First-principles data

Compound; Symmetry; System; expt.; Functional; Remark; Top optical phonon [cm⁻¹]
GST124; -; 2D form; -; MACE-MPA-0 (machine-learned potential); without LO-TO splitting; 182
moissanite-6H (silicon carbide); -; (0001) in-plane biaxial strain of +1.5%, no out-of-plane cell relaxation; unstrained SiC (3-layer polytype, F-43m): highest zone-centre phonon 795 cm⁻¹ (Raman); DFT (PBE); without LO-TO splitting; 901
chalcopyrite copper indium diselenide; No. 122; (001) in-plane biaxial strain of -0.75%; unstrained CuInSe2 (I-42d): highest zone-centre phonon 212 cm⁻¹ (unpolarised far-infrared reflectivity); DFT (PBEsol); without LO-TO splitting; 214
rocksalt lead(II) selenide; No. 225; (111) in-plane biaxial strain of +2%; unstrained PbSe (NaCl type, Fm-3m): zone-centre TO phonon 44 cm⁻¹ (77 K); DFT (PBEsol); without LO-TO splitting; 59
GaAlN2; No. 123; -; -; SCAN; without LO-TO splitting; 697
FeB-type hafnium monosilicide; No. 62; -; -; DFT (PBE); without LO-TO splitting; 395
HfZrS4; -; sheet, +0.8% uniaxial strain along a shortest lattice vector; -; DFT (PBEsol); without LO-TO splitting; 332
MgZn4S5; I-4m2; -; -; DFT-LDA; "doubtful; without LO-TO splitting"; 430
rutile stannic oxide; No. 136; (001) in-plane biaxial strain of +1.6%, no out-of-plane cell relaxation; unstrained SnO2 (rutile, P42/mnm): highest zone-centre phonon 777 cm⁻¹ (single crystal, B2g mode); DFT (PBEsol); without LO-TO splitting; 695
c-boron nitride; -; +3% axial strain in the [111] direction; unstrained BN (zinc blende (cubic), F-43m): highest zone-centre phonon 1056 cm⁻¹ (Raman scattering); DFT (PBEsol); without LO-TO splitting; 1049
PbAl2HfO6; No. 123; -; -; MACE-MPA-0 (machine-learned potential); without LO-TO splitting; 841
Th2Pd; No. 140; lattice parameters set to Th2Cu values; -; DFT (PBEsol); without LO-TO splitting; 181